Ag₂Pd₅Te (#107), [001] axis strained uniaxially by +1.2% by SevenNet-0 (machine-learned potential) -> volume per atom 17.0 Å³/atom
MgHf2C (R3m) by SevenNet-0 (machine-learned potential) -> volume per atom 18.6 Å³/atom
Ag₂MgSnTe₄ (#5) by DFT (PBEsol) -> volume per atom 32.6 Å³/atom
Al2Ti2O7 (C2/c) by r2SCAN meta-GGA -> volume per atom 11.8 Å³/atom
scheelite scandium vanadate, [110] axis strained uniaxially by -0.8% by r2SCAN meta-GGA -> volume per atom 10.5 Å³/atom; vs measured: unstrained ScVO4 (I41/amd): volume 11.79 Å³/atom (296 K, diffraction)
Sc4C3 (I-43d) by r²SCAN-L -> volume per atom 13.3 Å³/atom
Pb₃Te₄Zn (#215) by DFT (PBEsol) -> volume per atom 41.0 Å³/atom
Al₃Cu₂Rh (#123) by AM05 -> volume per atom 13.0 Å³/atom